When Cd4Mg3ZnTe8 (space group I-4m2) is calculated with r²SCAN, the directionally averaged hole effective mass (harmonic mean) is 0.302 m_e.
We ran r²SCAN on the (100) facet of titanium orthosilicate (space group No. 65) (slab thickness = 9.4 Å) and found that its computed Eg (direct) is 1.059 eV.
We ran LDA on Bi on the Ge site (BiGe) (next to 4 Si) in Si3Ge2Sn (space group No. 156) ((0001) biaxial strain ε∥ = +1% (ordered-cell indexing), 1 of 8 sublattice sites) and found that its computed E_LUMO − E_HOMO is 0.000 eV.
When the (11-20) surface of SnGe4Si (space group P3m1) (8.3 Å film, hydrogen-capped) is calculated with LDA, the electron affinity is 3.68 eV.
We ran PBE on ordered Si0.5Ge0.5 (space group No. 51) and found that its V/N is 22.1 Å3/atom.
When Sr5Sb3O12 (space group No. 2) is calculated with LDA, the DOS within ~0.4 eV of EF is 0.097 states/eV per atom.
When a slab model of the (100) surface of NiPdGe2 (thickness ≈ 9 Å, indices referred to the ordered cell, Co substituted for the outermost Ni) is calculated with PBE, the E_vac − EF is 4.33 eV.
When the neutral Co vacancy (VCo) in MnCoLuSi2 (space group No. 119) (calculated in a cell of 25 atoms) is calculated with PBE, the DOS within ~0.4 eV of EF is 0.729 states/eV per atom, the degree of spin polarisation around EF is -27.56 %, the net spin magnetization integrated over the cell is 11.28 Bohr magnetons and the maximum local spin moment is 1.966 Bohr magnetons.
When a two-dimensional crystal of tetragonal iron telluride (layer number N = 1) is calculated with PBEsol, the E_vac − EF is 4.29 eV. When FeTe (P4/nmm) is measured, the work function is 4.43 eV (film, 10 layers, (001) face, UPS).
We ran SCAN on the (11-20) facet of ordered Ge0.75Si0.25 (space group No. 156) (6.0 Å layer with hydrogen surface passivation) and found that its E_vac − E_VBM is 5.24 eV.
When the (100) facet of ordered Hf0.5Zr0.5C (space group No. 129) (slab thickness = 9.8 Å) is calculated with PBEsol, the DOS within ~0.2 eV of EF is 0.356 states/eV per atom.
When thorium diantimonide (space group No. 67) (biaxially strained by +1.5% in the (110) plane) is calculated with r²SCAN (remark: doubtful), the DOS within ~0.4 eV of EF is 0.403 states/eV per atom.
When the (001) facet of Cu2Co (space group No. 139) (slab thickness = 22.0 Å) is calculated with PBEsol, the E_vac − EF is 4.71 eV.
We ran r²SCAN on the (010) surface of HfTiO4 (space group P21/m) (5.8 Å film) (remark: doubtful: it includes the strain energy of another functional's geometry) and found that its specific surface energy is 0.47 J/m².
When ordered Si0.75Ge2.25N4 (space group No. 1) is calculated with LDA, the Si–neighbour distance averaged over the 4 closest atoms is 1.731 Å.
When a slab model of the (100) surface of gallium antimonide (t ≈ 11 Å, outermost Sb atoms replaced with Bi) is calculated with rev-vdW-DF2, the E_vac − EF is 4.15 eV.